According to MACE-MPA-0 (machine-learned potential), Y6PdIn2 in P-62m has a Voigt–Reuss–Hill shear modulus of 20.54 GPa, a polycrystalline Young's modulus (Hill) of 52.97 GPa, an elastic stiffness c11 of 65.00 GPa, an elastic stiffness c12 of 28.68 GPa, an elastic stiffness c13 of 31.88 GPa and an elastic stiffness c33 of 62.32 GPa.

According to DFT (PBEsol), Cs2AgCl in Cmcm has a Voigt–Reuss–Hill shear modulus of 5.59 GPa, a polycrystalline Young's modulus (Hill) of 14.23 GPa, an isotropic Poisson ratio (VRH) of 0.274, a polycrystalline longitudinal elastic wave velocity v_l of 2.115 km/s, a transverse wave speed c_T in a polycrystalline solid of 1.180 km/s and a Θ_D (elastic) of 112.2 K.

According to PET-OMat-S (machine-learned potential), Ca2Pt2Li in Immm has a Voigt–Reuss–Hill shear modulus of 29.77 GPa, a polycrystalline Young's modulus (Hill) of 77.58 GPa, an isotropic Poisson ratio (VRH) of 0.303, a polycrystalline longitudinal elastic wave velocity v_l of 3.748 km/s, a transverse wave speed c_T in a polycrystalline solid of 1.993 km/s and a Θ_D (elastic) of 239.8 K.

At the DFT (PBEsol) level, RbCuMgS2 in Cmme shows a Voigt–Reuss–Hill shear modulus of 9.88 GPa, a polycrystalline Young's modulus (Hill) of 26.28 GPa, an isotropic Poisson ratio (VRH) of 0.330, a polycrystalline longitudinal elastic wave velocity v_l of 3.410 km/s and a transverse wave speed c_T in a polycrystalline solid of 1.718 km/s.

At the DFT (PBEsol) level, RaO in F-43m shows a Voigt–Reuss–Hill shear modulus of 8.73 GPa, a polycrystalline Young's modulus (Hill) of 24.72 GPa, a ΔE relative to the B1 phase of 53.38 meV atom⁻¹, an isotropic Poisson ratio (VRH) of 0.416 and a polycrystalline longitudinal elastic wave velocity v_l of 2.888 km/s.

At the PET-OMat-S (machine-learned potential) level, BaZrO3 in R-3 shows a Voigt–Reuss–Hill shear modulus of 36.15 GPa, a polycrystalline Young's modulus (Hill) of 96.35 GPa, an elastic stiffness c11 of 187.0 GPa, an elastic stiffness c12 of 97.20 GPa, an elastic stiffness c13 of 54.50 GPa and an elastic stiffness c33 of 118.3 GPa. Experimentally, BaZrO3 (Pm-3m) has a Young's modulus of 240.5 GPa (polycrystal, 96% dense, 298 K). Experimentally, BaZrO3 (cubic perovskite, Pm-3m) has a shear modulus of 103 GPa.

According to MACE-MPA-0 (machine-learned potential), TaNbZr2Ti4As4 in Amm2 has a Voigt–Reuss–Hill shear modulus of 73.46 GPa, a polycrystalline Young's modulus (Hill) of 192.6 GPa, an isotropic Poisson ratio (VRH) of 0.311, a polycrystalline longitudinal elastic wave velocity v_l of 5.846 km/s, a transverse wave speed c_T in a polycrystalline solid of 3.063 km/s and a Θ_D (elastic) of 398.7 K.

According to Stillinger-Weber (force field), Cd7HgS6Se2 in P3m1 has a Voigt–Reuss–Hill shear modulus of 36.29 GPa, a polycrystalline Young's modulus (Hill) of 90.39 GPa, an elastic stiffness c11 of 109.7 GPa, an elastic stiffness c12 of 35.32 GPa, an elastic stiffness c13 of 31.82 GPa and an elastic stiffness c33 of 114.9 GPa.

At the PET-OMAD-S (machine-learned potential) level, Ba4Mg3Li in P4/mmm shows a Voigt–Reuss–Hill shear modulus of 8.61 GPa, a polycrystalline Young's modulus (Hill) of 21.41 GPa, an elastic stiffness c11 of 21.69 GPa, an elastic stiffness c12 of 10.51 GPa, an elastic stiffness c13 of 10.91 GPa and an elastic stiffness c33 of 17.39 GPa.

At the Stillinger-Weber (force field) level, CdZn3S2Te2 in R3m shows a Voigt–Reuss–Hill shear modulus of 30.90 GPa, a polycrystalline Young's modulus (Hill) of 82.79 GPa, an elastic stiffness c11 of 148.0 GPa, an elastic stiffness c12 of 73.72 GPa, an elastic stiffness c13 of 56.61 GPa and an elastic stiffness c33 of 115.3 GPa.

At the EAM (force field) level, FePt9Cu2 in P4/mmm shows a Voigt–Reuss–Hill shear modulus of 76.25 GPa, a polycrystalline Young's modulus (Hill) of 208.8 GPa, an elastic stiffness c11 of 335.2 GPa, an elastic stiffness c12 of 232.5 GPa, an elastic stiffness c13 of 232.4 GPa and an elastic stiffness c33 of 334.9 GPa.

According to SevenNet-0 (machine-learned potential), Rb2LaYTe4 in P2/m has a Voigt–Reuss–Hill shear modulus of 9.85 GPa, a polycrystalline Young's modulus (Hill) of 25.58 GPa, an isotropic Poisson ratio (VRH) of 0.298, a polycrystalline longitudinal elastic wave velocity v_l of 2.694 km/s, a transverse wave speed c_T in a polycrystalline solid of 1.444 km/s and a Θ_D (elastic) of 140.5 K.

According to SevenNet-l3i5 (machine-learned potential), Fe8Co4GaGe3 in P-43m has a Voigt–Reuss–Hill shear modulus of 28.49 GPa, a polycrystalline Young's modulus (Hill) of 80.05 GPa, an elastic stiffness c11 of 145.0 GPa, an elastic stiffness c12 of 138.4 GPa, an elastic stiffness c44 of 79.96 GPa and an isotropic Poisson ratio (VRH) of 0.405.

According to DFT (PBEsol), Cs2Zn2SbP in P-6m2 has a Voigt–Reuss–Hill shear modulus of 18.94 GPa, a polycrystalline Young's modulus (Hill) of 47.11 GPa, an elastic stiffness c11 of 73.58 GPa, an elastic stiffness c12 of 29.06 GPa, an elastic stiffness c13 of 8.94 GPa and an elastic stiffness c33 of 47.80 GPa.

At the MACE-MPA-0 (machine-learned potential) level, HgIn4Bi4Te in R3m shows a Voigt–Reuss–Hill shear modulus of 12.67 GPa, a polycrystalline Young's modulus (Hill) of 33.90 GPa, an elastic stiffness c11 of 55.08 GPa, an elastic stiffness c12 of 25.87 GPa, an elastic stiffness c13 of 23.32 GPa and an elastic stiffness c33 of 57.89 GPa.

At the SevenNet-0 (machine-learned potential) level, NbNi3 in P63/mmc shows a Voigt–Reuss–Hill shear modulus of 46.57 GPa, a polycrystalline Young's modulus (Hill) of 130.9 GPa, a ΔE relative to P21/m of -18.78 meV atom⁻¹, an isotropic Poisson ratio (VRH) of 0.406, a polycrystalline longitudinal elastic wave velocity v_l of 5.683 km/s and a transverse wave speed c_T in a polycrystalline solid of 2.266 km/s.